First-principles data

Q: What does DFT (r2SCAN) give for BaZn<sub>2</sub>Ni [R3m] (remark: doubtful: two programs disagree under PBEsol)?
A: The lattice parameter c is 16.87 angstrom.

Task: estimate the DFT-PBEsol result for MgFeNi2C [P4/mmm] (-1% uniaxial strain along [100]).
Answer: lattice parameter c 3.710 angstrom, density 6.607 g/cm3, nearest-neighbor distance averaged over all atoms 2.023 angstrom, minimum distance from Mg to its nearest neighbors 2.635 angstrom, largest Mg–ligand distance in the first coordination shell 2.665 angstrom and mean strain normal to the load axis 0.202 %

Task: estimate the DFT (r2SCAN) result for Sr<sub>4</sub>Te<sub>3</sub> [R-3m] (-2% axial strain in the [11-20] direction).
Answer: lattice parameter c 46.25 angstrom, density 4.237 g/cm3, nearest-neighbor distance averaged over all atoms 3.320 angstrom, minimum distance from Te to its nearest neighbors 3.313 angstrom, largest Te–ligand distance in the first coordination shell 3.350 angstrom and mean strain normal to the load axis 0.511 %

Measurements on unstrained VSi2 (hexagonal, P6222) find c = 6.374 Å and a density of 4.7 g/cm³.
Q: What does DFT (r2SCAN) give for C40 VSi<sub>2</sub> (+1% isotropic strain within the (11-20) plane)?
A: The lattice parameter c is 6.384 angstrom, the density is 4.668 g/cm3, the nearest-neighbor distance averaged over all atoms is 2.491 angstrom, the minimum distance from Si to its nearest neighbors is 2.482 angstrom, the largest Si–ligand distance in the first coordination shell is 2.679 angstrom and the perpendicular strain ε<sub>⊥</sub> along the (11-20) normal is -0.326 %.

Task: estimate the DFT (r2SCAN) result for Au3Li [Fmmm] (remark: doubtful: two programs disagree under PBEsol).
Answer: lattice parameter c 8.342 angstrom

As measured, unstrained FeS (P4/nmm) has a = 3.68, c = 5.031 Å (298 K, diffraction). As measured, unstrained FeS (mackinawite, P4/nmm) has a density of 4.3 g/cm³ (natural mineral, minor Ni, calculated from X-ray cell).
Task: estimate the r2SCAN+D3(BJ) result for FeS [P4/nmm] (+1% axial strain in the [100] direction).
Answer: lattice parameter c 4.973 angstrom, density 4.637 g/cm3, nearest-neighbor distance averaged over all atoms 2.141 angstrom, minimum distance from Fe to its nearest neighbors 2.141 angstrom, largest Fe–ligand distance in the first coordination shell 2.149 angstrom and mean strain normal to the load axis -0.430 %

Task: estimate the DFT (r2SCAN) result for In<sub>4</sub>N<sub>2</sub>PSb [P3m1] (-3% isotropic strain within the (0001) plane) (remark: doubtful: the k-mesh, or the interpolation on it, may be too coarse).
Answer: lattice parameter c 13.61 angstrom and largest In–ligand distance in the first coordination shell 2.738 angstrom

As measured, unstrained HgCdC4N4S4 (I-4) has a = 11.49, c = 4.25 Å (single crystal, X-ray diffraction).
Task: estimate the DFT (r2SCAN) result for HgCdC<sub>4</sub>N<sub>4</sub>S<sub>4</sub> [I-4] (+3% axial strain in the [100] direction) (remark: doubtful: two programs disagree under PBEsol).
Answer: lattice parameter c 4.175 angstrom and mean strain normal to the load axis -1.133 %

In the lab, unstrained SrBi2O4 (C2/m) shows a density of 7.392 g/cm³ (from XRD lattice parameters).
Q: What does rVV10 give for SrBi<sub>2</sub>O<sub>4</sub> [R-3m] (+3% axial strain in the [11-20] direction)?
A: The lattice parameter c is 29.47 angstrom, the density is 6.815 g/cm3, the nearest-neighbor distance averaged over all atoms is 2.199 angstrom, the minimum distance from Sr to its nearest neighbors is 2.556 angstrom, the largest Sr–ligand distance in the first coordination shell is 2.599 angstrom and the mean strain normal to the load axis is -1.318 %.

In experiments on unstrained FeIr3 (chengdeite, Pm-3m), the density is 19.3 g/cm³ (X-ray density).
Task: estimate the DFT-PBEsol result for FeIr3 [P4/mmm] (+0.75% biaxial strain in the (001) plane).
Answer: lattice parameter c 3.791 angstrom, density 19.48 g/cm3, nearest-neighbor distance averaged over all atoms 2.665 angstrom, minimum distance from Ir to its nearest neighbors 2.665 angstrom, largest Ir–ligand distance in the first coordination shell 2.683 angstrom and perpendicular strain ε<sub>⊥</sub> along the (001) normal -0.630 %

Measurements on unstrained TeO3 (R-3c) find a = 4.901, c = 13.03 Å (powder X-ray diffraction) and a density of 5.07 g/cm³.
Task: estimate the DFT (r2SCAN) result for beta-TeO<sub>3</sub> (-0.8% isotropic strain within the (10-10) plane).
Answer: lattice parameter c 12.97 angstrom, density 6.391 g/cm3, nearest-neighbor distance averaged over all atoms 1.912 angstrom, minimum distance from Te to its nearest neighbors 1.910 angstrom, largest Te–ligand distance in the first coordination shell 1.915 angstrom and perpendicular strain ε<sub>⊥</sub> along the (10-10) normal 0.457 %

Task: estimate the DFT (r2SCAN) result for Rh<sub>6</sub>CuNiAl<sub>4</sub> [I4/mmm] (-2.25% isotropic strain within the (100) plane).
Answer: lattice parameter c 17.31 angstrom, density 9.290 g/cm3, nearest-neighbor distance averaged over all atoms 2.492 angstrom, minimum distance from Cu to its nearest neighbors 2.508 angstrom, largest Cu–ligand distance in the first coordination shell 2.960 angstrom and perpendicular strain ε<sub>⊥</sub> along the (100) normal 1.668 %